Q: What does r2SCAN meta-GGA give for AgAs2O6 [C2/m]?
A: The site magnetic moment (max.) is 0.46 μB, the magnetic polarization J is 0.00 T and the FM stabilisation energy against the most favourable competing order is -52 meV per magnetic atom.

Task: estimate the r2SCAN+rVV10 result for Na2MgCl4 [Fd-3m].
Answer: total magnetic moment per atom 0.0 μB/atom

Task: estimate the r2SCAN meta-GGA result for FeSb2 [I4/mcm].
Answer: atomic volume 21 Å³ per atom
In the lab, FeSb2 (Pnnm) shows a volume of 20.94 Å³/atom (diffraction).

Task: estimate the r2SCAN meta-GGA result for CaHf(BO3)2 [R-3].
Answer: atomic volume 11 Å³ per atom

Q: What does r2SCAN meta-GGA give for Zr4TlC2Bi3 [R-3m]?
A: The formation energy is -0.6 eV/atom.

Q: What does r2SCAN meta-GGA give for Cu2CdTiS4 [I-4]?
A: The total magnetic moment per atom is 0.0 μB/atom.

Task: estimate the r2SCAN meta-GGA result for Rb5Mn2O8(O2)2 [C2/m].
Answer: calculated E_gap 0.0 eV

Q: What does r2SCAN meta-GGA give for Zn9In(CN2)10(1-10) [P1]?
A: The surface energy γ is 0.4 J/m².